With PET-OMat-S+D3(BJ) (machine-learned potential), we obtain for α-quartz SiO2 (P3121) (remark: without LO-TO splitting) a highest zone-center phonon of 1129 cm⁻¹. Measurements on SiO2 (P3121) find a highest zone-centre phonon of 1157 cm⁻¹ (1.5 K, infrared reflectivity fit). With DFT (r2SCAN), we obtain for a two-dimensional structure of MoTe₂ (remark: without LO-TO splitting) a highest zone-center phonon of 293 cm⁻¹. With PET-OMat-S (machine-learned potential), we obtain for 4H-Ge (P6₃/mmc) (+2.4% biaxial strain in (0001), no Poisson relaxation) (remark: without LO-TO splitting) a highest zone-center phonon of 265 cm⁻¹. When unstrained Ge (diamond type, Fd-3m) is measured, the highest zone-centre phonon is 301 cm⁻¹ (Raman scattering). Calculations on In2Al3P2As3 (Imm2) with DFT-PBEsol (remark: without LO-TO splitting) yield a highest zone-center phonon of 405 cm⁻¹. With PET-MAD-S 1.6 (machine-learned potential), we obtain for NaPb (P4/mmm) (remark: without LO-TO splitting) a highest zone-center phonon of 171 cm⁻¹. With SevenNet-l3i5 (machine-learned potential), we obtain for HfWSiPd (Pmmm) (at 2.5 GPa) (remark: doubtful: it relaxed to a cell whose proportions differ from the given one's by over 8%; without LO-TO splitting) a highest zone-center phonon of 260 cm⁻¹. With DFT (LDA), we obtain for ZnSnO2 (P4/nmm) (remark: without LO-TO splitting) a highest zone-center phonon of 606 cm⁻¹. Calculations on CaMg₂AsBi (P3m1) with DFT-PBEsol (remark: without LO-TO splitting) yield a highest zone-center phonon of 259 cm⁻¹. With DFT-PBEsol, we obtain for MgO (P6₃/mmc) (remark: without LO-TO splitting) a highest zone-center phonon of 671 cm⁻¹. In experiments on MgO (rocksalt, Fm-3m), the highest zone-centre phonon is 396 cm⁻¹ (single crystal, 300 K, infrared spectroscopic ellipsometry). With PBE+D3(BJ), we obtain for BaI₂ (P-3m1) (remark: without LO-TO splitting) a highest zone-center phonon of 98 cm⁻¹. With DFT-PBE, we obtain for a two-dimensional structure of GaS (remark: without LO-TO splitting) a highest zone-center phonon of 348 cm⁻¹. Calculations on ThRh₂Si₂ (I4/mmm) ((100) biaxial strain, ε = -1.2%) with DFT (r2SCAN) (remark: without LO-TO splitting) yield a highest zone-center phonon of 421 cm⁻¹.